DFT results

Crystal & Space group & Case & experiment & Functional & Result \\
\hline
TiSSe & - & sheet & - & rev-vdW-DF2 & near-Fermi-level density of states (DOS, window half-width ≈ 0.2 eV) 0.235 states/eV per atom \\
FeCuNi2 & P2/m & - & - & DFT-PBEsol & near-Fermi-level density of states (DOS, window half-width ≈ 0.4 eV) 1.028 states/eV per atom; spin polarisation of the electronic states near the Fermi level -59.47 %; max. atomic spin moment m_s 2.763 μB \\
CdI2 & - & sheet, two layers, parallel, I over Cd & - & DFT (LDA) & valence band maximum below the vacuum level 6.3 eV \\
cubic perovskite CsHgF3 & - & - & volume 19.09 Å³/atom (diffraction) & SevenNet-l3i5 (machine-learned potential) & V/N 20 Å^3/atom \\
GeSb2Se4 & - & sheet & - & MS2 & computed E_gap 0.2 eV \\
Cs2Pb2Br3Cl3 & R-3m & 1 + 1 superlattice & - & DFT-PBE & electron effective mass 0.21 m_0 \\
Ga2AlBP4 & Pm & - & - & DFT-HSE06 & computed E_gap 1.5 eV \\
IrPd & Pmmm & 3 + 3 superlattice & - & DFT-PBEsol & near-Fermi-level density of states (DOS, window half-width ≈ 0.4 eV) 1.201 states/eV per atom; VRH shear modulus G 131.4 GPa; VRH Young's modulus 341.7 GPa; direction-averaged Drude plasma frequency 6.098 eV; directionally averaged resistivity–mean free path product 5.887 10⁻¹⁶ Ω m²; Poisson's ratio (Voigt–Reuss–Hill average) 0.300 \\